First-principles data

tetragonal TcYSi3 (No. 107) by r²SCAN → bulk modulus K 116 GPa
Ta4Fe3CoSi4 (Pm) by r2SCAN+rVV10 → bulk modulus K 215 GPa
monoclinic Ta2ZrC3 (No. 12) by r²SCAN → bulk modulus K 302 GPa
beta-As2Te3 (R-3m) by r2SCAN+D4 → bulk modulus K 31 GPa; vs expt.: bulk modulus = 37 GPa (295 K, synchrotron powder XRD in a diamond anvil cell)
monoclinic Ti2HfScN4 (No. 12) by r²SCAN → bulk modulus K 262 GPa
Zr6Ni7Sn6 (P3m1) by r²SCAN → bulk modulus K 135 GPa
tetragonal TaHf2Si2 (No. 127) by GGA-PBEsol → bulk modulus K 176 GPa
HfGeTe4 (Cmc21) by r2SCAN+D4 → bulk modulus K 26 GPa
hexagonal MoNaAs (No. 176) by r2SCAN+rVV10 → bulk modulus K 46 GPa
orthorhombic PdCaAs (No. 62) by r2SCAN+rVV10 → bulk modulus K 90 GPa
SiB2S (I-42d) by r²SCAN → bulk modulus K 138 GPa
tetragonal In2CsSbTe2 (No. 115) by r2SCAN+rVV10 → bulk modulus K 28 GPa
triclinic V7Nb3O20 (No. 1) by r²SCAN → bulk modulus K 206 GPa
tetragonal Ho2Ge2O7 (holmium digermanate) (No. 92) by r²SCAN → bulk modulus K 154 GPa
triclinic TcTi7Ca8O24 (No. 2) by r²SCAN → bulk modulus K 191 GPa
AcBO3 (P21/m) by r²SCAN → bulk modulus K 101 GPa
Hg6SiAs2Te2F6 (P3m1) by r2SCAN+rVV10 → bulk modulus K 21 GPa
CaMgIrCu3 (R3m) by r²SCAN → bulk modulus K 114 GPa
orthorhombic V2TiC2 (No. 71) by r²SCAN → bulk modulus K 213 GPa
trigonal Zr4Hf4ThCsN10 (No. 164) by r²SCAN → bulk modulus K 195 GPa
hexagonal NbTe2 (niobium(IV) telluride) (No. 194) by r2SCAN+rVV10 → bulk modulus K 34 GPa
monoclinic Ga16Zn5Si3As24 (No. 3) by r²SCAN → bulk modulus K 72 GPa
orthorhombic HfPb2S4 (No. 55) by r2SCAN+rVV10 → bulk modulus K 44 GPa
monoclinic VO(AsO4) (vanadyl arsenate) (No. 9) by r²SCAN → bulk modulus K 53 GPa